[DFT-PBEsol] HgTe in F-43m, at 4 GPa: longitudinal speed of sound in a polycrystal = 3.027 km/s, transverse speed of sound in a polycrystal = 1.200 km/s, elastic Debye temperature = 127.5 K [experimental value: HgTe (F-43m) at ambient pressure: longitudinal speed of sound = 2.76 km/s (298 K), Debye temperature = 141 K (from elastic constants, from ultrasonic elastic constants)]
[r²SCAN+D3(BJ)] Eu2GaAl in #160 (remark: doubtful: it relaxed to a cell whose proportions differ from the given one's by over 8%): longitudinal speed of sound in a polycrystal = 3.135 km/s, transverse speed of sound in a polycrystal = 1.912 km/s, elastic Debye temperature = 204.1 K
[PET-OMat-S (machine-learned potential)] Mn2OsSi in #216 (remark: not the ground state): longitudinal speed of sound in a polycrystal = 6.153 km/s, transverse speed of sound in a polycrystal = 3.407 km/s, elastic Debye temperature = 490.7 K
[DFT-PBEsol] Be3RuTi4 in #229: longitudinal speed of sound in a polycrystal = 7.228 km/s, transverse speed of sound in a polycrystal = 4.066 km/s, elastic Debye temperature = 572.8 K